When In7Al (space group P-6m2) is calculated with DFT-HSE06, the D(E) averaged from about 0.2 eV below to about 0.2 eV above E_F is 0.389 states/eV per atom. When NiCuBi2 (space group P-3m1) is calculated with DFT-r2SCAN (remark: without LO-TO splitting), the ω_max(Γ) is 191 1/cm. When BaSrMg2 (space group P4/mmm) is calculated with DFT-r2SCAN, the atomic volume is 39 Å3/atom. We ran HISS on τ-manganese aluminum (space group P4/mmm) (+1% [100] uniaxial strain) and found that its D(E) averaged from about 0.2 eV below to about 0.2 eV above E_F is 0.311 states/eV per atom, its spin polarisation of the electronic states near the Fermi level is -6.31 % and its max. atomic spin moment m_s is 4.351 μB. Experiment gives unstrained MnAl (τ, P4/mmm) an ordered moment of 1.94 μB (for Mn). When CdZnSe2 (space group I-42d) is calculated with WC, the theoretical direct band gap is 0.723 eV. When CdZnSe2 (alloy, F-43m) is measured, the band gap is 2.1 eV (experimental value quoted from Adachi's 2009 compilation). We ran DFT-HSE06 on Ti3Fe2Ga3 (space group P-62m) and found that its atomic volume is 14 Å3/atom. When La2YTl3S3TeSe2 (space group P1) is calculated with MACE-MPA-0 (machine-learned potential), the atomic volume is 31 Å3/atom. When MnAu2 (space group I4/mmm) (on the lattice of TiAu2) is calculated with r²SCAN+rVV10, the D(E) averaged from about 0.2 eV below to about 0.2 eV above E_F is 0.328 states/eV per atom, the mean magnitude of the group velocity on the Fermi surface is 8.478 10⁵ m/s, the spin polarisation of the electronic states near the Fermi level is -14.87 % and the max. atomic spin moment m_s is 4.212 μB. As measured, unstrained MnAu2 (I4/mmm) has an ordered moment of 3.5 μB (for Mn).